First-principles data

Compound  Symmetry  Case  Theory  Remark  top zone-centre optical mode [1/cm]  measured
ordered Ge0.25Si0.75  #115  -  DFT (PBEsol)  without LO-TO splitting  487  Ge0.25Si0.75 (diamond-type random alloy, Fd-3m): highest zone-centre phonon 502 cm⁻¹ (film, 300 K, Raman scattering)
ordered Sc0.75Al0.25N  #139  -  PET-OMAD-S (machine-learned potential)  without LO-TO splitting  613  -
zinc-blende beryllium selenide  -  -  DFT (PBEsol)  without LO-TO splitting  511  BeSe (F-43m): highest zone-centre phonon 501 cm⁻¹ (film, Raman scattering)
S1 Sn3 Te2  #164  -  DFT (PBEsol)  without LO-TO splitting  179  -
2H-SnS2  P-3m1  -1% biaxial strain in the (0001) plane  DFT-LDA  without LO-TO splitting  345  unstrained SnS2 (P-3m1): highest zone-centre phonon 339 cm⁻¹ (single crystal, room-temperature far-infrared reflectivity)
PbCN2  R-3m  -  DFT (PBEsol)  without LO-TO splitting  1927  -
fluorite-type strontium chloride  #225  -  PET-OMAD-S (machine-learned potential)  without LO-TO splitting  178  -
Ba2ZnWO6  Fm-3m  -  DFT (PBEsol)  without LO-TO splitting  810  highest zone-centre phonon 822 cm⁻¹ (powder, Raman)
CaC2-type barium peroxide  -  +1.2% isotropic strain within the (001) plane  vdW-DF2  without LO-TO splitting  780  unstrained BaO2 (I4/mmm): highest zone-centre phonon 843 cm⁻¹ (powder, Raman)
N2 Ti1 W1  #187  -  DFT (PBEsol)  without LO-TO splitting  627  -
Al1 In2 Sb3  #44  -  PET-OMAD-S (machine-learned potential)  without LO-TO splitting  298  -
inverse perovskite Sc3InN  -  -  DFT (PBEsol)  without LO-TO splitting  489  -
Al2 In1 Sb3  #156  -  DFT (PBEsol)  without LO-TO splitting  317  -
Na1 O2 Rh1  #166  -  MACE-MPA-0 (machine-learned potential)  without LO-TO splitting  560  -
Al1 B1 Ga1 P3  #156  -  DFT (PBEsol)  without LO-TO splitting  706  -
vanadium monoxide (VO)  #221  constrained to the NbO lattice  DFT-LDA  without LO-TO splitting  386  -